{"formula": "YSc6N7", "sg": "C2/m", "case": "+1% biaxial strain in the (010) plane", "xc": "GGA-PBEsol", "unit cell dimension a [Å]": 14.12, "cell length b [Å]": 3.189, "cell length c [Å]": 7.933, "density [g/cc]": 4.582, "mean nearest-neighbour distance [Å]": 2.232, "minimum first-shell distance around Y [Å]": 2.342}
{"formula": "tetragonal Sr6CN2S", "sg": "P4/mmm, no. 123", "xc": "GGA-PBEsol", "unit cell dimension a [Å]": 4.937, "cell length c [Å]": 9.993, "density [g/cc]": 4.075, "mean nearest-neighbour distance [Å]": 2.669}
{"formula": "orthorhombic Co5Ir3", "sg": "Fmm2, no. 42", "xc": "GGA-PBEsol", "unit cell dimension a [Å]": 5.199, "cell length b [Å]": 8.298, "cell length c [Å]": 8.853, "density [g/cc]": 15.15, "mean nearest-neighbour distance [Å]": 2.518, "minimum first-shell distance around Ir [Å]": 2.502}
{"formula": "tetragonal Pd2CaAs2", "sg": "I4/mmm, no. 139", "xc": "r²SCAN", "unit cell dimension a [Å]": 4.305, "cell length c [Å]": 10.23, "density [g/cc]": 7.056, "mean nearest-neighbour distance [Å]": 2.649, "minimum first-shell distance around Ca [Å]": 3.282, "maximum first-shell bond length around calcium [Å]": 3.342, "measured": "a = 4.282, c = 10.088 Å (ThCr2Si2-type, collapsed tetragonal, powder XRD)"}
{"formula": "wurtzite CdSe", "xc": "GGA-PBEsol", "unit cell dimension a [Å]": 4.296, "cell length c [Å]": 7.013, "density [g/cc]": 5.672, "mean nearest-neighbour distance [Å]": 2.629, "minimum first-shell distance around Cd [Å]": 2.629, "maximum first-shell bond length around cadmium [Å]": 2.634, "measured": "a = 4.3 Å (hexagonal, point group 6mm, single crystal), density = 5.74 g/cm³ (300 K)"}
{"formula": "orthorhombic SnFeCu2", "sg": "Amm2, no. 38", "case": "at p = 6 GPa", "xc": "GGA-PBE", "unit cell dimension a [Å]": 4.342, "cell length b [Å]": 5.344, "cell length c [Å]": 9.442, "density [g/cc]": 9.144, "mean nearest-neighbour distance [Å]": 2.583, "minimum first-shell distance around Cu [Å]": 2.499}
{"formula": "MgZn3O4", "sg": "P3m1", "case": "-1.2% biaxial strain in the (0001) plane", "xc": "GGA-PBEsol", "unit cell dimension a [Å]": 3.212, "cell length c [Å]": 10.49, "density [g/cc]": 5.036, "mean nearest-neighbour distance [Å]": 1.965, "minimum first-shell distance around Mg [Å]": 1.952, "maximum first-shell bond length around magnesium [Å]": 1.977}
{"formula": "hexagonal In2PI", "sg": "P-6m2, no. 187", "xc": "rev-vdW-DF2", "unit cell dimension a [Å]": 4.213, "cell length c [Å]": 19.85, "density [g/cc]": 4.218, "mean nearest-neighbour distance [Å]": 2.819, "minimum first-shell distance around I [Å]": 3.138, "maximum first-shell bond length around iodine [Å]": 3.138}
{"formula": "ScTeCl", "case": "nanosheet, uniaxial strain of -1% parallel to the shortest primitive vector", "xc": "r²SCAN", "unit cell dimension a [Å]": 4.434, "mean nearest-neighbour distance [Å]": 2.453, "thickness between the outermost atoms [Å]": 5.932, "minimum first-shell distance around Sc [Å]": 2.264, "maximum first-shell bond length around scandium [Å]": 2.264, "transverse in-plane strain ε_trans [%]": 0.732}
{"formula": "orthorhombic Ga2Ca5As6", "sg": "Pbam, no. 55", "xc": "r²SCAN", "unit cell dimension a [Å]": 11.39, "cell length b [Å]": 13.18, "cell length c [Å]": 4.153, "density [g/cc]": 4.206, "mean nearest-neighbour distance [Å]": 2.687, "minimum first-shell distance around Ga [Å]": 2.473, "measured": "a = 11.357, b = 13.224, c = 4.138 Å (diffraction, on the paper's own axes), density = 4.11 g/cm³ (orthorhombic, directly measured)"}
{"formula": "tetragonal RhTi", "sg": "P4/mmm, no. 123", "case": "(110) in-plane biaxial strain of -2%", "xc": "GGA-PBE", "unit cell dimension a [Å]": 2.969, "cell length c [Å]": 3.347, "density [g/cc]": 8.497, "mean nearest-neighbour distance [Å]": 2.647, "minimum first-shell distance around Ti [Å]": 2.647, "maximum first-shell bond length around titanium [Å]": 2.969, "measured": "unstrained RhTi (P4/mmm): a = 2.951, c = 3.354 Å (diffraction); unstrained RhTi (phase not stated): density = 8.31 g/cm³"}
{"formula": "MgPbN2", "sg": "P3m1", "case": "at 12 GPa", "xc": "GGA-PBEsol", "unit cell dimension a [Å]": 3.417, "cell length c [Å]": 5.506, "density [g/cc]": 7.740, "mean nearest-neighbour distance [Å]": 2.044, "avg. 1NN shell distance (Pb site) [Å]": 2.072}